DFT (r2SCAN) run on BiReO4 in Cmcm, orthorhombic finished: volume = 13.3 Å3/atom; vs measured: volume = 13.20 Å³/atom (diffraction)
DFT (r2SCAN) run on Sr2N3H in I41md, tetragonal finished: magnetic moment = 0.00 μB/atom
r2SCAN+rVV10 run on TiSbTe4 in P4/mcc, tetragonal finished: theoretical energy band gap = 0.00 eV
r2SCAN with spin-orbit coupling, self-consistent run on FeCoPt2 in P4/mmm finished: magnetic anisotropy energy density K calculated self-consistently with r²SCAN = 7.71 MJ/m³, MAE per magnetic atom (r2SCAN, self-consistent) = 1.312 meV
DFT (PBEsol) run on ordered W0.5Mo0.5O3 in Fm-3m, cubic finished: ΔEf = -2.03 eV atom⁻¹
r2SCAN+rVV10 run on CoTiMoS6 in P2/m, monoclinic finished: volume = 18.3 Å3/atom
DFT (r2SCAN) run on AgAlO2 in I-42d, tetragonal finished: magnetic moment = 0.00 μB/atom
r2SCAN+U run on LuCu7O12 in Im-3, cubic finished: largest atom-resolved magnetic moment = 0.86 μ_B, magnetic polarization J = 0.00 T, energy advantage of parallel spin alignment over the best alternative arrangement = -235 meV per magnetic atom